calcium-ferrite-type CaGa2O4 (Pnma); r2SCAN meta-GGA; elastic constant (C11): 310 GPa; elastic constant (C12): 98.2 GPa; elastic constant (C13): 126 GPa; elastic constant (C22): 373 GPa; elastic constant (C23): 125 GPa; elastic constant (C33): 332 GPa
Al3Ga2Sr (C2/m); r2SCAN meta-GGA; elastic constant (C46): 13.4 GPa
Sc4Y3LaO12 (Pm); r2SCAN meta-GGA; elastic constant (C11): 298 GPa; elastic constant (C12): 114 GPa; elastic constant (C13): 128 GPa; elastic constant (C22): 246 GPa; elastic constant (C23): 120 GPa; elastic constant (C33): 323 GPa
MgZn2IrO6 (R3); r2SCAN meta-GGA; elastic constant (C15): -0.9 GPa
AuCo4La8 (C2/m); r2SCAN meta-GGA; elastic constant (C11): 52.0 GPa; elastic constant (C12): 24.3 GPa; elastic constant (C13): 30.1 GPa; elastic constant (C22): 56.5 GPa; elastic constant (C23): 26.4 GPa; elastic constant (C33): 71.8 GPa
OsB2 (P63/mmc); r2SCAN meta-GGA; elastic constant (C11): 489 GPa; elastic constant (C12): 179 GPa; elastic constant (C13): 232 GPa; elastic constant (C33): 923 GPa; elastic constant (C44): 225 GPa
C17H14CoN2O4 (P-1); r2SCAN+rVV10; elastic constant (C44): 9.3 GPa; elastic constant (C55): 2.4 GPa; elastic constant (C66): 3.3 GPa; elastic constant (C14): -0.5 GPa; elastic constant (C15): 1.9 GPa; elastic constant (C16): 1.7 GPa
YMg2CBi (P4/mmm); r2SCAN meta-GGA; elastic constant (C11): 147 GPa; elastic constant (C12): 55.9 GPa; elastic constant (C13): 35.0 GPa; elastic constant (C33): 157 GPa; elastic constant (C44): 62.8 GPa; elastic constant (C66): 85.1 GPa
tetragonal pentamolybdenum trisilicide (I4/mcm); r2SCAN meta-GGA; elastic constant (C11): 459 GPa; elastic constant (C12): 182 GPa; elastic constant (C13): 152 GPa; elastic constant (C33): 423 GPa; elastic constant (C44): 114 GPa; elastic constant (C66): 147 GPa [measured: C11 446 GPa (single crystal), C12 174 GPa (single crystal), C13 140 GPa (single crystal), C33 390 GPa (single crystal), C44 110 GPa (single crystal), C66 140 GPa (single crystal)]
Ga3PtCa2 (Cm); r2SCAN meta-GGA; elastic constant (C44): 42.9 GPa; elastic constant (C55): 36.7 GPa; elastic constant (C66): 43.1 GPa; elastic constant (C15): -5.0 GPa; elastic constant (C25): 15.1 GPa; elastic constant (C35): -4.1 GPa
Ba3InP3 (Cmce); r2SCAN+rVV10; elastic constant (C44): 20.6 GPa; elastic constant (C55): 14.5 GPa; elastic constant (C66): 14.2 GPa
NbFeNiAl (F-43m); r2SCAN meta-GGA; elastic constant (C11): 284 GPa; elastic constant (C12): 144 GPa; elastic constant (C44): 119 GPa